DFT results

When V3Mo3RhGa [R-3] (2 + 2 superlattice) is calculated with TM, the volume is 14.3 Å³/atom.
We ran r2SCAN+SOC on CaYSeS [#99] ((4+4) SL) and found that its density of states within about 0.4 eV of the Fermi level is 0.295 states/eV per atom.
When CsRbH2Te2 [Pm] (1 + 1 superlattice) is calculated with DFT-r2SCAN, the hole mass (harmonic mean over directions) is 0.821 m_e.
As measured, CoPt (P4/mmm) has an ordered moment of 1.7 μB (for Co, on a powder). We ran mBEEF on L10 CoPt [P4/mmm] and found that its density of states within about 0.4 eV of the Fermi level is 0.812 states/eV per atom, its spin polarisation near the Fermi level is -58.20 % and its largest spin moment on one atom is 2.140 μB.